Computed values

In the lab, Ta2O5 (phase not stated) shows a band gap of 4.2 eV (300 K). At the HSE06 level, tantalum pentoxide (Ta$_{2}$O$_{5}$) (Pmmn, orthorhombic) shows a calculated band gap of 3.85 eV.
At the HSE06 level, Tl2HgSnS4 (I-42m) shows a calculated band gap of 1.50 eV.
At the r2SCAN+U level, Na2OsVO6 (R3) shows a calculated band gap of 0.69 eV.
At the r2SCAN+rVV10 level, Cs$_{4}$PdTe$_{2}$ (R-3m, rhombohedral) shows a calculated band gap of 1.46 eV.
According to HSE06, LiScTiO$_{4}$ (Imma, orthorhombic) has a calculated band gap of 4.17 eV.
At the r2SCAN+U level, Li$_{3}$Ni$_{2}$RuO$_{6}$ (C2/m, monoclinic) shows a calculated band gap of 1.00 eV.
At the HSE06 level, SrThBr$_{6}$ (Pmma, orthorhombic) shows a calculated band gap of 3.81 eV.
At the HSE06 level, LiYGeO4 (Pnma, No. 62) shows a calculated band gap of 5.78 eV.
According to HSE06, KBaSb (Pnma, orthorhombic) has a calculated band gap of 1.45 eV.
According to r2SCAN+rVV10, LiFe2RuO6 (R3) has a calculated band gap of 0.79 eV.
According to HSE06, K2Be5H12 (P1) has a calculated band gap of 6.07 eV.
According to r2SCAN, CrVO3(AsO4) (P1) has a calculated band gap of 0.57 eV.
At the HSE06 level, Bi$_{2}$CoFeO$_{6}$ (P4mm, tetragonal) shows a calculated band gap of 2.82 eV.
According to r2SCAN+rVV10, NaNiBe12 (Fm-3c) has a calculated band gap of 0.00 eV.
According to r2SCANh, Ba$_{3}$YbTa$_{2}$O$_{9}$ (P-3m1, trigonal) (no spin) has a calculated band gap of 0.53 eV.
At the r2SCAN level, CsCr$_{2}$OS$_{2}$ (P4/mmm, tetragonal) shows a calculated band gap of 0.00 eV.
At the PBE level, CsTl2LuF6 (P21/c) shows a calculated band gap of 4.30 eV.
According to HSE06, Tl$_{2}$PtSnS$_{4}$ (I4/mcm, tetragonal) has a calculated band gap of 1.02 eV.
According to PBE, ScSi3 (Pm-3m) has a calculated band gap of 0.00 eV.
At the HSEsol level, K$_{4}$HfS$_{4}$ (P-43m, cubic) shows a calculated band gap of 3.52 eV.
According to HSE06, CsYCdS$_{3}$ (R3m, rhombohedral) has a calculated band gap of 3.26 eV.
According to HSE06, orthorhombic Y2TiO5 (Pnma) has a calculated band gap of 5.26 eV.
At the HSE06 level, Cs$_{3}$Rb$_{4}$Na$_{2}$As$_{3}$ (P-3m1, trigonal) shows a calculated band gap of 1.42 eV.
At the HSE06 level, BiRhTe (P213) shows a calculated band gap of 0.38 eV.
According to HSE06, BaNi2P4 (I4/mmm) has a calculated band gap of 0.00 eV.
When Cs2KBiCl6 (Fm-3m) is measured, the optical gap is 3.35 eV (powder, diffuse reflectance). At the HSE06 level, double perovskite Cs$_{2}$KBiCl$_{6}$ shows a calculated band gap of 4.99 eV.
According to r2SCAN, Ti4SnB2Te (P-6m2) (no spin) has a calculated band gap of 0.00 eV.
According to HSEsol, Cs2NaSbCl6 double perovskite (Fm-3m) has a calculated band gap of 3.81 eV.
At the HSE06 level, TlCuTe (P4/nmm) shows a calculated band gap of 0.45 eV.
According to r2SCAN, KAg$_{2}$Bi (Cmmm, orthorhombic) has a calculated band gap of 0.00 eV.
According to HSE06, S2Br2 (Aea2) has a calculated band gap of 2.88 eV.
At the HSE06 level, KMg$_{4}$P$_{3}$ (R-3m, rhombohedral) shows a calculated band gap of 1.91 eV.